When unstrained ZrTiO4 (alloy, Pbcn) is measured, the band gap is 3.65 eV (diffuse reflectance at room temperature). With PBE, we obtain for tetragonal ZrTiO4 [I-4m2, no. 119] ((001) plane strained biaxially by -1.6%) a calculated band gap of 2.34 eV. Calculations on Ga2AlSb3 [Cm] with PBE0@PBE yield a calculated band gap of 1.20 eV. As measured, MoSSe (P3m1) has a band gap of 1.96 eV (film, 1 layer, 13 K, scanning tunnelling spectroscopy). With GFN1-xTB (tight binding), we obtain for monoclinic MoSSe [Cm, no. 8] (under an applied pressure of 2 GPa) (remark: doubtful: it relaxed to a cell whose proportions differ from the given one's by over 8%) a calculated band gap of 0.90 eV. Calculations on tetragonal Hf3TiO8 [P-4m2, no. 115] with WC yield a calculated band gap of 2.37 eV. Calculations on tetragonal Hf2ZrTiO8 [I-42m, no. 121] with HSE06 yield a calculated band gap of 5.06 eV. Calculations on an atomically thin sheet of Zr2SSe3 with GFN1-xTB (tight binding) yield a calculated band gap of 0.71 eV. As measured, unstrained AgCl (Fm-3m) has a band gap of 3.0 eV. With PBE, we obtain for rock-salt AgCl (biaxially strained by +3% in the (110) plane, cell otherwise fixed) a calculated band gap of 0.87 eV. With PBE+U, we obtain for tetragonal Ba2FeNbO6 [I4/mmm, no. 139] a calculated band gap of 1.55 eV. With optB86b-vdW, we obtain for Zn2PbSn [Pm] (-2% biaxial strain in the (001) plane) a calculated band gap of 0.00 eV. With HSE06, we obtain for CaPbS2 [R-3m] a calculated band gap of 2.40 eV. In experiments on unstrained Nb2CAs (MAX phase, P63/mmc), the band gap is 0 eV (a metal, no gap). With PBEsol, we obtain for Nb2CAs MAX phase [P63/mmc] (-1.2% biaxial strain in the (0001) plane) a calculated band gap of 0.00 eV. Calculations on trigonal Al3P2As [P3m1, no. 156] (biaxially strained by -2.4% in the (0001) plane, cell otherwise fixed) with GW (G0W0 from LDA) yield a calculated band gap of 1.61 eV. Experimentally, BaTiO3 (P4mm) has a band gap of 3.3 eV (tetragonal). With HSE06, we obtain for tetragonal perovskite BaTiO3 a calculated band gap of 3.29 eV. Calculations on WMoS3Se [P3m1] with LDA yield a calculated band gap of 0.42 eV. In the lab, Te (helical chains) at ambient pressure shows a band gap of 0.33 eV. Calculations on Te [Pm-3m] (at 4 GPa) with HSE06 yield a calculated band gap of 0.00 eV. Calculations on KNaCr2Se4 [C2/m] (spins alternating (001) planes) with optB86b-vdW+U yield a calculated band gap of 0.86 eV. Calculations on rhombohedral LaYAl2O6 [R32, no. 155] ((0001) plane strained biaxially by -2.4%) with PBE yield a calculated band gap of 4.45 eV. Calculations on cubic VFe2Al [Fm-3m, no. 225] ((110) plane strained biaxially by +2%) with WC yield a calculated band gap of 0.00 eV. Calculations on cubic perovskite CsCaF3 ((001) plane strained biaxially by +2%) with r²SCAN yield a calculated band gap of 7.90 eV. With GW (G0W0 from PBE), we obtain for rhombohedral Li2ZrMoO6 [R3, no. 146] a calculated band gap of 4.09 eV. With GW (G0W0 from PBE), we obtain for brucite MgH2O2 [P-3m1] (+6.75% shear strain between [0001] and [1-100]) a calculated band gap of 7.41 eV. Calculations on rhombohedral ScAl3O6 [R3, no. 146] with GW (G0W0 from PBE) yield a calculated band gap of 7.99 eV. Calculations on PdGe [F-43m] with PBE yield a calculated band gap of 0.00 eV. Experimentally, unstrained RbF (Fm-3m) has a band gap of 10.3 eV. With GW (G0W0 from PBE), we obtain for cubic RbF [Fm-3m, no. 225] (under uniaxial strain of -1% in the [110] direction) a calculated band gap of 9.31 eV.